With r²SCAN, we obtain for rhombohedral CdAl in R-3m a density of states within about 0.2 eV of the Fermi level of 0.343 states/eV per atom and a mean Fermi velocity of 13.67 10⁵ m/s.

Calculations on cubic Fe3RhN in Pm-3m with r²SCAN yield a density of states within about 0.2 eV of the Fermi level of 0.660 states/eV per atom, a spin polarisation near the Fermi level of -76.97 % and a largest spin moment on one atom of 2.915 μB.

Calculations on Pb in Fm-3m with GGA-PBEsol yield a density of states within about 0.2 eV of the Fermi level of 0.491 states/eV per atom, a mean Fermi velocity of 14.28 10⁵ m/s, a shear modulus (Hill average) of 12.02 GPa, a Young's modulus (Hill average) of 33.28 GPa, an elastic constant C11 of 55.71 GPa and an elastic constant C12 of 44.02 GPa. As measured, it has a shear modulus of 5.59 GPa (293 K, typical value), a Young's modulus of 16 GPa (fcc, 298 K), a C11 of 49.5 GPa (fcc, single crystal, 298 K) and a C12 of 42.3 GPa (at room temperature, on a single crystal).

With GGA-PBE, we obtain for cubic TiMo in Pm-3m a density of states within about 0.2 eV of the Fermi level of 1.776 states/eV per atom, a mean Fermi velocity of 4.095 10⁵ m/s and an energy relative to the Pmm2 structure of 53.75 meV/atom.

Calculations on tetragonal SrAl2NbO6 in P4/mmm with GGA-PBE yield a density of states within about 0.2 eV of the Fermi level of 0.216 states/eV per atom.

With vdW-DF-cx, we obtain for C11b NbSi2 a density of states within about 0.2 eV of the Fermi level of 0.317 states/eV per atom and a mean Fermi velocity of 6.642 10⁵ m/s.

With GGA-PBE, we obtain for monoclinic Ta2ZrCN2 in Pm (using the Ta2NbCN2 cell parameters) a density of states within about 0.2 eV of the Fermi level of 0.429 states/eV per atom.

Calculations on Ge5C3 in Pmm2 with GGA-PBEsol yield a density of states within about 0.2 eV of the Fermi level of 0.110 states/eV per atom.

Calculations on rock-salt ErSb in Fm-3m (-2% biaxial strain in the (111) plane) with GGA-PBE yield a density of states within about 0.2 eV of the Fermi level of 2.972 states/eV per atom, a mean Fermi velocity of 1.028 10⁵ m/s, a spin polarisation near the Fermi level of -85.13 %, a largest spin moment on one atom of 2.551 μB, an energy relative to the unstrained cell of -27.08 meV/atom and a mean in-plane stress, positive in tension of -0.848 GPa. Measurements on unstrained ErSb (Fm-3m) find an ordered moment of 7 μB (for Er).

Calculations on monoclinic Rb3Bi2 in C2/c with GGA-PBE yield a density of states within about 0.2 eV of the Fermi level of 1.002 states/eV per atom.

Calculations on bcc Au with GGA-PBE yield a density of states within about 0.2 eV of the Fermi level of 0.292 states/eV per atom, a mean Fermi velocity of 13.73 10⁵ m/s, an elastic constant C11 of 130.0 GPa, an elastic constant C12 of 139.4 GPa, an elastic constant C44 of 53.81 GPa and a shear modulus (Hill average) of 19.29 GPa. Measurements on Au (fcc, Fm-3m) find a shear modulus of 27 GPa.

Calculations on TaWN2 in P3m1 (-0.8% biaxial strain in the (0001) plane) with GGA-PBE yield a density of states within about 0.2 eV of the Fermi level of 0.623 states/eV per atom, an energy relative to the unstrained cell of 1.620 meV/atom and a mean in-plane stress, positive in tension of -2.384 GPa.

Calculations on tetragonal Mn6ZnGeC2 in P4/mmm with LDA yield a density of states within about 0.2 eV of the Fermi level of 0.811 states/eV per atom, a spin polarisation near the Fermi level of -23.18 % and a largest spin moment on one atom of 1.363 μB.

Calculations on cubic LiAgGa2 in Fm-3m with GGA-PBEsol yield a density of states within about 0.2 eV of the Fermi level of 0.292 states/eV per atom, a mean Fermi velocity of 11.68 10⁵ m/s, an elastic constant C11 of 68.09 GPa, an elastic constant C12 of 68.42 GPa and an elastic constant C44 of 42.04 GPa.

With r²SCAN, we obtain for monoclinic IrNi3Si4 in Pm (+1.5% equibiaxial strain in (010), other strain components zero) a density of states within about 0.2 eV of the Fermi level of 0.259 states/eV per atom, an energy relative to the unstrained cell of 6.895 meV/atom and a mean in-plane stress, positive in tension of 5.750 GPa.

With BLYP, we obtain for hexagonal HfMoN2 in P-6m2 ((0001) in-plane biaxial strain of +2%) a density of states within about 0.2 eV of the Fermi level of 0.676 states/eV per atom.

With r²SCAN, we obtain for tetragonal SnGeSi2P4 in I-4 a density of states within about 0.2 eV of the Fermi level of 0.341 states/eV per atom.

With r²SCAN+rVV10, we obtain for orthorhombic CuGaAl in Fmmm a density of states within about 0.2 eV of the Fermi level of 0.318 states/eV per atom.

Calculations on tetragonal InGaAs2 in P4/mmm (using the InGaSb2 cell parameters) with LAK yield a density of states within about 0.2 eV of the Fermi level of 0.366 states/eV per atom and a mean Fermi velocity of 9.262 10⁵ m/s.

Calculations on trigonal Fe2PdMn in P3m1 with rVV10 (remark: not the ground state; doubtful: the cell isn't fully relaxed) yield a density of states within about 0.2 eV of the Fermi level of 1.348 states/eV per atom, a mean Fermi velocity of 2.331 10⁵ m/s, a spin polarisation near the Fermi level of -19.62 % and a largest spin moment on one atom of 2.386 μB.

Calculations on trigonal Sn3CGe2 in P3m1 with r²SCAN+SOC (remark: doubtful) yield a density of states within about 0.2 eV of the Fermi level of 0.094 states/eV per atom.

With LDA, we obtain for tetragonal Be3ZnS2Se2 in I4/mmm (remark: doubtful) a density of states within about 0.2 eV of the Fermi level of 0.084 states/eV per atom.

Calculations on tetragonal Sr2IrPdO6 in I4/m with optB88-vdW yield a density of states within about 0.2 eV of the Fermi level of 0.654 states/eV per atom, a spin polarisation near the Fermi level of 9.98 % and a largest spin moment on one atom of 0.814 μB.

Calculations on PdNiSn8 in C222 with GGA-PBEsol yield a density of states within about 0.2 eV of the Fermi level of 0.342 states/eV per atom.

Calculations on ferrite (Fe) with GGA-PBEsol yield a density of states within about 0.2 eV of the Fermi level of 0.964 states/eV per atom, a mean Fermi velocity of 3.996 10⁵ m/s, a spin polarisation near the Fermi level of 47.23 % and a largest spin moment on one atom of 2.205 μB. As measured, it has an ordered moment of 2.2 μB (for Fe, polarized neutron diffraction).

With WC, we obtain for rock-salt LaAs (uniaxial strain ∥ [111]: +0.5%) (remark: doubtful) a density of states within about 0.2 eV of the Fermi level of 0.113 states/eV per atom.

With GGA-PBEsol, we obtain for PtPd2Cd in C2/m (+2.25% biaxial strain in the (100) plane, other dimensions held) a density of states within about 0.2 eV of the Fermi level of 0.896 states/eV per atom, a mean Fermi velocity of 3.138 10⁵ m/s and a mean in-plane stress, positive in tension of 7.784 GPa.

With GGA-PBE, we obtain for tetragonal Ba2BiNbO6 in P4/mmm a density of states within about 0.2 eV of the Fermi level of 0.130 states/eV per atom.

Calculations on Mn2NiAuAs2 in R3m with LAK yield a density of states within about 0.2 eV of the Fermi level of 0.215 states/eV per atom, a spin polarisation near the Fermi level of 77.27 % and a largest spin moment on one atom of 4.217 μB.

Calculations on monoclinic AuAg in Pm (+2.25% shear deformation between [010] and [001]) with GGA-PBE yield a density of states within about 0.2 eV of the Fermi level of 0.256 states/eV per atom.

With rVV10, we obtain for tetragonal FeTe in P4/nmm a density of states within about 0.2 eV of the Fermi level of 0.642 states/eV per atom, a mean Fermi velocity of 2.756 10⁵ m/s, a spin polarisation near the Fermi level of 28.93 %, a largest spin moment on one atom of 1.990 μB and a Poisson's ratio (Hill average) of 0.278. Measurements on FeTe (P4/nmm) find an ordered moment of 2 μB (for Fe, approximate value, slight excess Fe, neutron diffraction).

With r²SCAN, we obtain for tetragonal BaLaNi2O6 in P4/mmm a density of states within about 0.2 eV of the Fermi level of 0.347 states/eV per atom.